At the HSE06 level, the (110) surface of PdNiIn2 (space group Fm-3m) (4.5 Å film) shows a vacuum work function of 4.47 eV. According to r2SCAN+rVV10, the orthorhombic BaMgS₂ (0 0 1) surface (space group #62) (13.8 Å film) (remark: doubtful: the cell's symmetry or starting geometry may have kept it from a lower structure) has a theoretical VBM–CBM gap of 2.57 eV. At the PBEsol level, the rhombohedral KLuO₂ (112̄0) surface (space group #166) (8.4 Å film) shows an electron affinity χ of 1.45 eV. According to r2SCAN+D3(BJ), the rhombohedral InGa₄NAs₄ (112̄0) surface (space group #160) (7.8 Å film) has an electron affinity χ of 4.12 eV. According to OFR2, trigonal LaAlGe₂ (space group #164) has an electronic density of states near the Fermi level (within about 0.4 eV) of 0.353 states/eV per atom. At the AM05 level, the hexagonal CrRhAs (101̄0) surface (space group #189) (5.5 Å film) (remark: not the ground state) shows a theoretical VBM–CBM gap of 0.00 eV. When bulk CrRhAs (P-62m) is measured, the band gap is 0 eV (a metal, no gap). At the rVV10 level, a 2D form of rhombohedral MnNiSTe (space group #160) (1 layer) shows a magnetic moment per atom of 0.84 μB per atom. At the mBEEF level, B substituting for C (site 6 of 6) in Ge3Si5C6 (space group P1) (1 in 12) shows an electronic density of states near the Fermi level (within about 0.4 eV) of 0.024 states/eV per atom. According to r2SCAN, monoclinic MgHgPb₂S₂Se₂ (space group #10) has an average volume per atom of 24.6 Å³ per atom. At the r2SCAN+SOC level, the tetragonal Hf₂VC₃ (0 0 1) surface (space group #139) (13.3 Å film) shows a vacuum work function of 3.56 eV. According to r2SCAN, palladium on the rhodium site (Pd_{Rh}) (next to 2 Al and 10 Rh) in cubic Rh₇Al (space group #225) (1 in 28) has a lattice parameter a of 7.594 angstrom, an average distance from the impurity site to the 12 nearest atoms of 2.702 angstrom and a relative variation of the volume per atom of 0.256 %. According to PBEsol+DMFT, the tetragonal Fe₂PtAu (1 1 0) surface (space group #123) (5.7 Å film) has a maximum PM-phase persistent d-shell moment of 2.876 μ_B and a largest equal-time local magnetic moment of any d shell of 2.982 μ_B.